Volume, by material and method

### CaAl2Si2O7(OH)2·H2O (Pna21)
| source | value | notes |
|---|---|---|
| r2SCAN | 8.84 Å³/atom | calculated |
| expt. | 8.84 Å³/atom | 110 K, diffraction |

### C6H26N4O10S2 (P-1)
| source | value | notes |
|---|---|---|
| r2SCAN+rVV10 | 8.02 Å³/atom | calculated |
| expt. | 8.36 Å³/atom | 150 K, diffraction |

### C14H26CoO6 (P-1)
| source | value | notes |
|---|---|---|
| r2SCAN+rVV10 | 8.14 Å³/atom | calculated |
| expt. | 8.88 Å³/atom | 298 K, diffraction |

### C8H14Cl2N10 (P-1)
| source | value | notes |
|---|---|---|
| r2SCAN+rVV10 | 9.2 Å³/atom | calculated |
| expt. | 9.63 Å³/atom | 293 K, diffraction |
| expt. | 9.50 Å³/atom | 173 K, diffraction |

### Nd2Mn3Cu9P7 (P-6)
| source | value | notes |
|---|---|---|
| r2SCAN | 14.51 Å³/atom | calculated |
| expt. | 14.72 Å³/atom | 173 K, diffraction |

### KNbS2 (P63/mmc)
| source | value | notes |
|---|---|---|
| r2SCAN | 20.17 Å³/atom | calculated |
| PBE | 20.38 Å³/atom | calculated |
| LDA | 18.86 Å³/atom | calculated |
| expt. | 19.65 Å³/atom | diffraction |

### KEuSiS4 (P21)
| source | value | notes |
|---|---|---|
| HSE06 | 25.92 Å³/atom | calculated |
| PBEsol | 24.62 Å³/atom | calculated |
| PBE0 | 25.85 Å³/atom | calculated |
| expt. | 24.64 Å³/atom | 170 K, diffraction |

### Ag5Pb2O6 (P-31m)
| source | value | notes |
|---|---|---|
| r2SCAN | 15.24 Å³/atom | calculated |
| LDA | 14.73 Å³/atom | calculated |
| PBE | 15.89 Å³/atom | calculated |
| expt. | 15.13 Å³/atom | diffraction |
| expt. | 15.03 Å³/atom | diffraction |

### CrB-type SrSi (Cmcm)
| source | value | notes |
|---|---|---|
| LDA | 26.04 Å³/atom | calculated |
| PBE | 27.77 Å³/atom | calculated |
| PBEsol | 26.79 Å³/atom | calculated |
| expt. | 27.64 Å³/atom | diffraction |

### Pr4O4(PO4)Cl (Pmn21)
| source | value | notes |
|---|---|---|
| r2SCAN | 16.11 Å³/atom | calculated |
| r2SCAN+rVV10 | 15.86 Å³/atom | calculated |
| expt. | 15.92 Å³/atom | 293 K, diffraction |

### SrMo2O5(SeO3)2 (P-1)
| source | value | notes |
|---|---|---|
| HSE06 | 16.02 Å³/atom | calculated |
| r2SCAN+rVV10 | 14.48 Å³/atom | calculated |
| expt. | 14.75 Å³/atom | 200 K, diffraction |

### LiCa2Ge3 (Pnnm)
| source | value | notes |
|---|---|---|
| PBEsol | 21.75 Å³/atom | calculated |
| r2SCAN | 22.32 Å³/atom | calculated |
| expt. | 22.54 Å³/atom | diffraction |

### C7H6CuIN4 (P-1)
| source | value | notes |
|---|---|---|
| r2SCAN+rVV10 | 11.5 Å³/atom | calculated |
| expt. | 12.39 Å³/atom | 293 K, diffraction |

### C7H9Cl4Hg2NO (P-1)
| source | value | notes |
|---|---|---|
| r2SCAN+rVV10 | 13.28 Å³/atom | calculated |
| expt. | 13.79 Å³/atom | 150 K, diffraction |

### C6H6N4S2 (P21/c)
| source | value | notes |
|---|---|---|
| r2SCAN+rVV10 | 10.37 Å³/atom | calculated |
| expt. | 10.74 Å³/atom | 150 K, diffraction |

### K4ThMo4O16 (I41/a)
| source | value | notes |
|---|---|---|
| r2SCAN | 17.76 Å³/atom | calculated |
| expt. | 17.54 Å³/atom | 293 K, diffraction |